compound	symmetry	case	experimental value	theory	remark	result
Nb24O25	Pm-3m	-	-	r2SCAN	-	volume 12.4 Å^3/atom
K15Ga7Al8O28(NH2)F3	P1	-	-	HSE06	-	computed minimum direct band gap 4.96 eV; computed band gap with SOC 4.96 eV; density ρ 3.14 g cm⁻³; decomposition energy (negative if stable) 24 meV atom⁻¹
PbBiAlTiO6	#160	-	-	HSE06	-	computed electronic band gap 3.84 eV
Ru3Pt2	#160	-	-	r2SCAN	-	compression modulus 301 GPa
CsBe4P3	P4/mmm	(001) surface	-	r2SCAN	-	surface energy σ 0.29 J/m^2
SO3	#122	-	-	r2SCAN	-	magnetic moment 0.00 μB per atom
CsNi3Ge2Si2	#166	-	-	PBEsol	-	modulus of rigidity 21 GPa; E 50 GPa
rock salt ScAs	#225	-	volume 20.39 Å³/atom (diffraction)	r2SCAN	-	volume 20.5 Å^3/atom
BaZr3N4	#166	-	-	r2SCAN	-	magnetic moment 0.00 μB per atom
CdAl4P4Se	#160	-	-	r2SCAN	-	modulus of rigidity 41 GPa; E 106 GPa
GdTiSiO5	#55	-	-	r²SCAN+U	-	computed electronic band gap 0.75 eV
KF·4H2O	#14	-	-	GW (G0W0 from r²SCAN)	-	computed electronic band gap 9.97 eV
PdSb2(PO4)2(P2O7)2	R-3	-	-	r²SCAN+rVV10	-	formation enthalpy -1.93 eV/atom
NaCa4Mg2ScS8	#12	-	-	r2SCAN	-	electronic part of the relative permittivity at the r²SCAN level 4.91
BiAl2SbO6	P-4	-	-	r2SCAN	-	volume 12.6 Å^3/atom
Cu15Sc7Ir8O30(2 0 1) slab	#12	-	-	r2SCAN	may be polar	surface energy σ 1.53 J/m^2
V2O3(SO4)2	#5	-	V2O3(SO4)2 (P21/c): volume 13.47 Å³/atom (diffraction)	r²SCAN+rVV10	-	volume 11.8 Å^3/atom
Ca4N2Se	#227	-	-	r²SCAN+rVV10	-	modulus of rigidity 10 GPa; E 28 GPa
Li2Zn5As4	#111	-	-	r2SCAN	-	magnetic moment 0.00 μB per atom
Y11W12SiO48	#1	-	-	HSE06	the magnetic order is undecided	magnetic moment 0.07 μB per atom
Co2ScAl3O8	#166	-	-	r²SCAN+U	-	modulus of rigidity 92 GPa; E 239 GPa
ZnGa8Al3As12	#111	-	-	r2SCAN	-	volume 22.7 Å^3/atom
Sr2HfSiO6	#225	-	-	r2SCAN	without LO-TO splitting	top zone-centre optical mode 862 cm⁻¹
NaSc5Ir4Au2	#123	-	-	PBEsol	-	modulus of rigidity 53 GPa; E 137 GPa